DFT results

Compound & Symmetry & System & experiment & Functional & Remark & Mean atomic volume [Å^3/atom] \\
\hline
Co$_6$LiP$_4$ & #187 & - & - & DFT-LDA & - & 11 \\
PbTa$_2$SiGe$_4$ & #111 & ε$_{biax}$ = +2% in the (001) plane & - & PET-MAD-S 1.6 (machine-learned potential) & - & 26 \\
MnFe2Si & Fm-3m & -1.2% uniaxial strain along [111] & unstrained MnFe2Si (Fm-3m): volume 10.92 Å³/atom (diffraction) & DFT (PBEsol) & - & 10 \\
Al$_3$Cu$_3$Co & #44 & ε$_{biax}$ = +0.75% in the (100) plane & - & DFT (PBEsol) & - & 12 \\
MnCdSSe & #160 & - & - & DFT (PBEsol) & not the ground state & 19 \\
monoclinic GaInO$_3$ & - & - & GaInO3 (P63/mmc): volume 11.42 Å³/atom (diffraction) & PET-OMat-S+D3(BJ) (machine-learned potential) & - & 13 \\
Zr$_2$SrBaO$_6$ & #38 & ε$_{biax}$ = -1% in the (001) plane & - & MACE-MPA-0 (machine-learned potential) & - & 15 \\
defect chalcopyrite Al$_2$CdTe$_4$ & - & uniaxial [100] strain of +2% & - & MACE-MPA-0 (machine-learned potential) & - & 34 \\
IrPt3Si4 & Pm & - & - & DFT (PBE) & - & 15 \\
Sn$_2$CuAg$_5$ & #6 & - & - & DFT (PBEsol) & - & 17 \\
MoCrCd$_2$O$_8$ & #119 & - & - & MACE-MPA-0 (machine-learned potential) & - & 14 \\
WTa$_3$Se$_8$ & #65 & - & - & DFT (PBEsol) & - & 22 \\
TaTiSi$_2$ & #71 & ε$_{biax}$ = +3% in the (010) plane & - & MACE-MPA-0 (machine-learned potential) & - & 15 \\
Li3As & Pm-3m & - & Li3As (P63/mmc): volume 16.27 Å³/atom (diffraction) & SCAN & - & 15 \\
Cr$_2$CO & #166 & - & - & DFT-LDA & not the ground state & 8 \\
fcc W & - & - & W (Im-3m): volume 15.85 Å³/atom (298 K, diffraction) & EAM (force field) & - & 18 \\
HfSiC$_2$ & #8 & - & - & DFT (PBEsol) & - & 13 \\
TiCaO$_3$ & #160 & - & TiCaO3 (Pnma): volume 11.18 Å³/atom (298 K, diffraction) & DFT (PBEsol) & - & 11 \\
TiSnBa$_2$O$_6$ & #123 & ε$_{biax}$ = +1.6% in the (001) plane & - & DFT (PBE) & - & 14 \\
AlRh$_2$Ti & #123 & - & - & DFT (PBE) & - & 14 \\
MoTiGe$_2$ & #187 & ε$_{biax}$ = +2.4% in the (0001) plane & - & DFT (PBE) & - & 16 \\
Bi3VNbO9 & P21 & - & - & PBE+U & - & 14 \\
AlB$_2$P$_2$As & #44 & uniaxial [010] strain of -2% & - & PET-OMAD-S (machine-learned potential) & - & 15 \\
YSc2N3 & C2/c & - & - & PET-OMat-S (machine-learned potential) & - & 13 \\